Computed values

According to SevenNet-0 (machine-learned potential), tetragonal Mn6AuZnN2 [P4/mmm, no. 123] has a volume of 11.8 Å³ per atom.

According to Stillinger-Weber (force field), rhombohedral HgZnSSe [R3m, no. 160] (pressure: 2 GPa) has a volume of 23.1 Å³ per atom.

According to MACE-MPA-0+D3(BJ) (machine-learned potential), tetragonal YErV2O8 [I-4, no. 82] (+3% isotropic strain within the (001) plane) has a volume of 12.4 Å³ per atom.

According to DFT-PBE, cubic MgEu [Pm-3m, no. 221] has a volume of 32.0 Å³ per atom.

According to SevenNet-0 (machine-learned potential), cubic Rb4GeS4 [P-43m, no. 215] (-1.5% isotropic strain within the (001) plane) has a volume of 34.1 Å³ per atom.

At the rVV10 level, trigonal TiSnTe4 [P3m1, no. 156] shows a volume of 31.3 Å³ per atom.

According to PET-OMat-S (machine-learned potential), monoclinic Ni4Al2BiSb [Pm, no. 6] (-1% strain applied along the [001] axis) has a volume of 15.3 Å³ per atom.

At the PET-OMat-S (machine-learned potential) level, tetragonal CdMgZn2Se4 [P-42m, no. 111] (+0.8% isotropic strain within the (110) plane) shows a volume of 26.2 Å³ per atom.

According to DFT (r2SCAN), monoclinic Ta5NbN6 [Cm, no. 8] (pressure: 10 GPa) has a volume of 11.1 Å³ per atom.

At the DFT (LDA) level, tetragonal CuSe [P4/nmm, no. 129] (+0.8% isotropic strain within the (001) plane) shows a volume of 18.1 Å³ per atom. When unstrained CuSe (P63/mmc) is measured, the volume is 19.31 Å³/atom (diffraction).

According to MACE-MPA-0 (machine-learned potential), griceite (LiF) has a volume of 8.6 Å³ per atom. In experiments on it, the volume is 8.17 Å³/atom (diffraction).

According to DFT-PBEsol, Cu2CdSnO4 [C2/m] (-1% biaxial strain in the (001) plane) has a volume of 13.7 Å³ per atom.